Calculated properties

* ordered InAs0.2Sb0.8 [I-4]: hybrid DFT (HSE06) theoretical lowest direct bandgap 0.271 eV
* strontium carbide-II: hybrid DFT (HSE06) theoretical lowest direct bandgap 3.810 eV
* ordered Ga0.2Al0.8N [I4/m]: hybrid DFT (HSE06) theoretical lowest direct bandgap 5.242 eV
* CaAlBiO [P6_3mc]: SOGGA11 theoretical lowest direct bandgap 1.001 eV
* strontium nitride chloride [P6_3/mmc], cell parameters taken from Ca2NCl: evGW@r²SCAN theoretical lowest direct bandgap 3.057 eV
* ordered Mg0.5Zn0.5S0.25Se0.75 [R3m]: HISS+SOC theoretical lowest direct bandgap 3.037 eV
* tungsten dichloride dioxide [Pmc2_1], (100) plane strained biaxially by -3%, remaining dimensions unchanged: hybrid DFT (HSE06) theoretical lowest direct bandgap 2.598 eV; vs measured: unstrained WO2Cl2 (Cc): band gap = 2.8 eV (UV-vis diffuse reflectance)
* tin telluride [Pnma]: hybrid DFT (HSE06) (remark: doubtful) theoretical lowest direct bandgap 1.142 eV; vs measured: SnTe (rock salt, Fm-3m): band gap = 0.18 eV
* bismuth selenoiodide [C2/m], cell parameters taken from BiSI: HSE06+D3(BJ) theoretical lowest direct bandgap 1.885 eV; vs measured: BiSeI (Pnma): smallest direct gap = 1.39 eV (film, room-temperature photoluminescence peak)
* GaAl2PAs2 [I-4m2], +3.6% (001) biaxial strain: MN15-L theoretical lowest direct bandgap 1.593 eV
* Mg5ZnO6 [Amm2]: MVS theoretical lowest direct bandgap 3.963 eV
* Ca3SnSe4 [P4/mmm], -1.6% (001) biaxial strain: DFT (PBEsol) (remark: doubtful: the gap is so narrow that the bands may be crossed or inverted) theoretical lowest direct bandgap 0.137 eV
* In3Al4P7 [R3m], +1.2% uniaxial strain along [1-100]: DFT (LDA) theoretical lowest direct bandgap 1.501 eV
* cubic potassium tantalate: hybrid DFT (HSE06) theoretical lowest direct bandgap 4.235 eV; vs measured: smallest direct gap = 4.15 eV (295 K, spectroscopic ellipsometry)
* SnZnO2 [P6_3mc]: GW (G0W0 from HSE06) theoretical lowest direct bandgap 1.984 eV
* chalcopyrite-type CuPN2, [001] axis strained uniaxially by +1.6%: DSH theoretical lowest direct bandgap 4.531 eV
* NaLa2TlTe4 [P2/m]: evGW@r²SCAN theoretical lowest direct bandgap 2.406 eV
* HgCd4Se4Te [Imm2]: hybrid DFT (HSE06) theoretical lowest direct bandgap 0.959 eV
* Zn6HfO8 [Fm-3m]: hybrid DFT (HSE06) theoretical lowest direct bandgap 2.981 eV
* ordered Sn0.25Si0.75 [R-3m]: r²SCANh theoretical lowest direct bandgap 1.045 eV
* ordered Sc0.125Ga0.375Al0.5N [P3m1]: mTASK theoretical lowest direct bandgap 4.241 eV
* Pb3SnS4 [R-3m], +2.4% (0001) biaxial strain: HISS theoretical lowest direct bandgap 0.747 eV, strain energy 8.344 meV atom⁻¹, ⟨σ∥⟩ (tension positive) 2.110 GPa
* ordered MgScMo0.5W0.5O4 [C2/m]: LC-ωPBE (remark: not the ground state) theoretical lowest direct bandgap 7.761 eV, maximum local spin moment 1.906 μB
* Rh2O3(II)-type alumina: SCAN+rVV10 theoretical lowest direct bandgap 6.494 eV; vs measured: Al2O3 (hR10, R-3c): band gap = 8.7 eV (ceramic, >99% purity)